CrSmS3 (space group No. 62) by r2SCAN (remark: 4f levels left out) => computed Eg 0.65 eV
MnPrO4 (space group No. 141) by r2SCAN (remark: 4f levels left out) => computed Eg 1.59 eV
Rb2LiNbS4 (space group Fddd) by GW (G₀W₀@HSE06) => computed Eg 4.41 eV
Cd2Ge2Sb3N (space group No. 5) by r2SCAN => computed Eg 0.00 eV
BiCo5Y12 (space group No. 71) by r2SCAN => computed Eg 0.00 eV
wurtzite lithium bromide by HSE06 => computed Eg 6.15 eV; vs measured: LiBr (Fm-3m): band gap = 7.9 eV
SnK2As2S6 (space group No. 147) by HSE06 with spin-orbit coupling => computed Eg 1.94 eV; vs measured: optical gap = 1.89 eV (at an unstated temperature, by diffuse reflectance, on a powder)
Ga2Ba2KF11 (space group No. 139) by HSE06 => computed Eg 8.67 eV
ZnMg2N2 (space group No. 139) by HSE06 => computed Eg 1.33 eV
In2Si2O7 (space group C2/m) by HSE06 => computed Eg 4.77 eV
potassium strontium carbonate fluoride (space group No. 187) by HSE06 => computed Eg 5.91 eV; vs measured: optical gap = 6.36 eV (single crystal, UV transmission cut-off wavelength)
IrCoO4 (space group No. 65) by r2SCAN => computed Eg 0.00 eV
Mg2Ga2Se5 (space group P-3m1) by HSE06 => computed Eg 1.38 eV
α-quartz silica by HSE06 => computed Eg 7.78 eV; vs measured: band gap = 9.0 eV (quartz, approximate)
SrRaNI (space group No. 166) by r2SCAN+rVV10 => computed Eg 1.57 eV
YAG (Y3Al5O12) (space group Ia-3d) by HSE06 => computed Eg 6.26 eV; vs measured: band gap = 6.5 eV
Sr3OTe2 (space group No. 15) by HSE06 => computed Eg 3.30 eV
CaSb2F8 (space group No. 5) by HSE06 => computed Eg 6.06 eV
SbS2H (space group No. 62) by HSE06 => computed Eg 2.41 eV
Zn2SrN2 (space group No. 164) by HSE06 => computed Eg 1.65 eV; vs measured: band gap = 1.6 eV (powder)
manganese(III) metaphosphate (space group No. 9) by r2SCAN+U => computed Eg 1.57 eV
W2BaO6 (space group No. 12) by GW (G₀W₀@r2SCAN) => computed Eg 2.92 eV
NiYSb (space group No. 216) by HSE06 => computed Eg 0.44 eV
Zn2Si2As3P (space group No. 5) by HSE06 => computed Eg 1.78 eV